formula, symmetry, system, functional, remark, calculated smallest valence-to-conduction band gap at the same k-point [eV], experimental value
CdI2-type platinum dioxide, -, "isolated sheet, 1 layer", PBE0@PBE, -, 4.485, -
H1 O2 Sc1, "Cmc21, #36", -, optB88-vdW, -, 4.461, -
rocksalt strontium telluride, -, -, HSE06@PBE, -, 3.232, smallest direct gap = 3.6 eV (optical spectroscopy)
Janus SnSSe, "P3m1, #156", "isolated sheet, 1 layer", HSE06@PBE, -, 2.109, -
(11-20)-oriented ordered Si0.5Ge0.25Sn0.25 surface, "P3m1, #156", "8.1 Å film, hydrogen-capped", DFT (LDA), -, 1.937, -
CaAlAs, P3m1, "(11-20) surface, 7.9 Å film", DFT (r2SCAN), -, 0.671, -
zincblende Si0.5Ge0.5, -, -, PBE0@PBE, -, 3.182, -
(110)-oriented zincblende zinc sulfide surface, "F-43m, #216", 9.5 Å film, HSE06@PBE, -, 3.617, "bulk ZnS (cubic, F-43m): band gap = 3.68 eV (298 K)"
ordered SnS0.5Se1.5, "Cm, #8", "isolated sheet, 2 layers", TPSS, -, 0.954, -
HfO2, P42/nmc, "(100) surface, 12.4 Å film", HSE06@PBE, -, 5.258, "bulk HfO2 (monoclinic, P21/c): smallest direct gap = 5.61 eV (powder, 300 K, diffuse reflectance)"
Li2HfF6, P-31m, -, DFT-PBE, -, 7.768, -
(100)-oriented ordered Ge0.5Si0.5O2 surface, "Cmmm, #65", 9.2 Å film, HSE06@PBE, -, 4.228, -
ordered CdS0.4Se0.4Te0.2, "I-4m2, #119", -, DFT-PBEsol, -, 0.388, -
(11-20)-oriented Li2 O6 Sb1 Ta1 surface, "R-3, #148", 10.3 Å film, DFT-PBEsol, -, 2.319, -
(010)-oriented Si5 Sn1 surface, "Imm2, #44", "17.8 Å film, hydrogen-capped", r²SCAN+rVV10, -, 0.686, -
(100)-oriented alpha-PbO2-type tin dioxide surface, "Pbcn, #60", 9.5 Å film, LAK, -, 1.862, "SnO2 (Pbcn): band gap = 3.79 eV (film, (100) face, optical transmittance)"
hexagonal sodium antimonide, -, -, DFT-PBE, -, 0.403, "band gap = 1.1 eV (hexagonal, Na3As type, n-type)"
(11-20)-oriented As2 Be2 Ca1 surface, "P-3m1, #164", 9.5 Å film, hybrid DFT (HSE06), -, 2.078, -
WMoTe4, Cm, "sheet, 3 layers", HSE06@PBE, -, 1.427, -
sodium thiophosphate (Na3PS4), -, "thin (001)-oriented layer, about 14 Å thick (on the ordered crystal's own axes), with Te for the outermost S", DFT-PBE, -, 1.673, -
wurtzite GaP, P63mc, "(10-10) surface, 13.5 Å film", rev-vdW-DF2, -, 1.445, "GaP (P63mc): band gap = 2.19 eV (nanostructure, film, 10 K, photoluminescence excitation)"
(0001)-oriented alpha-quartz silica surface, "P3221, #154", 5.4 Å film, DFT-PBEsol, -, 3.582, "bulk SiO2 (P42/mnm): optical gap = 8.75 eV (single crystal, 290 K, optical absorption threshold)"
(11-20)-oriented wurtzite aluminum arsenide surface, -, 12.1 Å film, PBE0@PBE, -, 2.978, bulk AlAs (phase not stated): smallest direct gap = 3.13 eV (4 K)
boron nitride (BN), "Fmm2, #42", -, HSE06@PBE, -, 5.901, "BN (hexagonal (h-BN), P63/mmc): smallest direct gap = 6.4 eV (film, 300 K, photocurrent spectroscopy)"
NaSnP, P63mc, "(11-20) surface, 5.8 Å film", HSE06@PBE, -, 1.602, -
zinc silicon nitride (ZnSiN2), "P3m1, #156", -, HSE06@PBE, -, 2.248, -
(100)-oriented Al1 As2 In2 Sb1 surface, "Imm2, #44", 8.7 Å film, HSE06+D3(BJ), -, 1.625, -
(010)-oriented Al2 Ge1 O7 Si1 surface, "Cm, #8", 11.8 Å film, PBE0@PBE, -, 5.690, -
germanium diselenide (GeSe2), "P-3m1, #164", "isolated sheet, 1 layer", RPBE+D3, doubtful: the gap is so narrow that the bands may be crossed or inverted, 0.599, bulk GeSe2 (P21/c): band gap = 2.5 eV (crystalline)
GeBi2Te4, R3m, "sheet, 1 layer", rev-vdW-DF2, -, 0.649, bulk GeBi2Te4 (R-3m): band gap = 0.18 eV
(110)-oriented rocksalt lithium chloride surface, "Fm-3m, #225", 7.2 Å film, DFT (r2SCAN), -, 5.873, bulk LiCl (Fm-3m): band gap = 9.4 eV
gallium(II) sulfide (GaS), "P63mc, #186", -, PBEsol+D3, -, 1.515, "GaS (P63/mmc): smallest direct gap = 2.8 eV (298 K, approximate one-photon absorption edge)"